DFT results

Within DFT (LDA), trigonal BrO6PtRb (No. 149) is found to have a computed minimum direct energy gap of 1.321 eV.
Mg2CdZnTe4 (Pmm2) (+2.25% shear strain between [010] and [100]) was studied in DFT-r2SCAN, where its static dielectric constant ε_0 equals 8.9.
Within PET-OMat-S (machine-learned potential), Zr3Bi2 (R-3m) is found to have an atomic volume of 26.3 Å³ per atom.
Within DFT-r2SCAN, triclinic GeO4Si (No. 1) is found to have a static dielectric constant ε_0 of 5.2.
Within PET-OMat-S (machine-learned potential), tetragonal intermetallic Zr4Nb3 (No. 139) is found to have a polycrystalline shear modulus in the Voigt-Reuss-Hill approximation of 8.66 GPa, a VRH Young's modulus of 25.25 GPa, an elastic stiffness constant C11 of 118.5 GPa, an elastic stiffness constant C12 of 82.80 GPa, an elastic stiffness constant C13 of 96.39 GPa and an elastic stiffness constant C33 of 112.9 GPa.
tetragonal Mg2Cd2ZnSe5 (magnesium cadmium zinc selenide) (No. 119) was studied in DFT-r2SCAN, where its heat of formation equals -1.05 eV atom⁻¹.
Within DFT-r2SCAN, tetragonal AsB4PSb2 (No. 121) is found to have a computed band-gap energy of 0.85 eV.
Within PET-OMAD-S (machine-learned potential), CaMgRh2N2 (P4/mmm) is found to have a heat of formation of -0.43 eV atom⁻¹.
Within PET-OMAD-S (machine-learned potential), NaLi5Cl3Br3 (P1) is found to have a compression modulus of 21 GPa.
Within DFT-r2SCAN, orthorhombic AsBi2Mg4O12P (No. 38) is found to have an average distance d_avg from As to the 4 nearest atoms of 1.676 angstrom.
Within HISS, Zr2CSb (P63/mmc) is found to have a computed band-gap energy of 0.00 eV.
hexagonal cadmium(II) selenide (uniaxially strained by -2.25% along [11-20]) was studied in optB86b-vdW, where its atomic volume equals 28.9 Å³ per atom. In experiments on unstrained CdSe (P63mc), the volume is 28.05 Å³/atom (diffraction).